NaLiPtGa (space group F-43m) / r²SCAN+rVV10 / volume per atom: 15 Å³/atom
WB4 (space group P63/mmc) / r2SCAN / volume per atom: 8 Å³/atom
Ti2ON2 (space group Iba2) / r2SCAN / volume per atom: 10 Å³/atom
KLiNb2O6 (space group P4mm) / HSE06+D3 / volume per atom: 12 Å³/atom
tetragonal SnP / r²SCAN+rVV10 / volume per atom: 22 Å³/atom
HfNiSn half-Heusler / r2SCAN / volume per atom: 19 Å³/atom; vs measured: volume = 18.77 Å³/atom (diffraction)
Ra3ScRhO6 (space group C2/m) / r2SCAN / volume per atom: 17 Å³/atom
MgInIO6 (space group P42nm) / r²SCAN+rVV10 / volume per atom: 12 Å³/atom
Li5TeI3 (space group P-3m1) / r²SCAN+rVV10 / volume per atom: 29 Å³/atom
GaCl (space group C2/m) / r²SCAN+rVV10 / volume per atom: 27 Å³/atom
Y2O2(CN2) (space group P-3m1) / r2SCAN / volume per atom: 14 Å³/atom
CsPt2Sn2 (space group P-3m1) / r2SCAN / volume per atom: 30 Å³/atom
Ba2Bi2O5 (space group P2_1/c) / r²SCAN+rVV10 / volume per atom: 18 Å³/atom
Mg2ScAlO5 (space group R3m) / r2SCAN / volume per atom: 11 Å³/atom
LaLuS3 (space group Pnma) / r2SCAN / volume per atom: 24 Å³/atom
LuIrPo (space group F-43m) / r²SCAN+rVV10 / volume per atom: 23 Å³/atom
Lu5Rh3 (space group P6_3/mcm) / PBE / volume per atom: 22 Å³/atom
YTa5Ru4 (space group P4/mmm) / PBEsol / volume per atom: 17 Å³/atom
SnGeO3 (space group P2_1/c) / HSE06+D3 / volume per atom: 12 Å³/atom
MgZnO2 (space group P3m1) / r2SCAN / volume per atom: 12 Å³/atom
Rh6Ir4Pt (space group C2/m) / r2SCAN / volume per atom: 14 Å³/atom
Li2PtGe2Si (space group Cmcm) / r2SCAN / volume per atom: 16 Å³/atom
stannite Cu2HgSnS4 / r2SCAN / volume per atom: 21 Å³/atom
W3MoC4 (space group P-6m2) / r2SCAN / volume per atom: 10 Å³/atom